First-principles data

formula & symmetry & method & calculated bandgap [eV] & experimental value \\
\hline
W$_{3}$VC$_{4}$ & #38 & PBEsol+DMFT & 0.00 & - \\
ilmenite-type MgGeO3 & R-3 & r²SCAN & 4.79 & MgGeO3 (Pbca): optical gap 5.68 eV (polycrystal, 295 K, diffuse reflectance) \\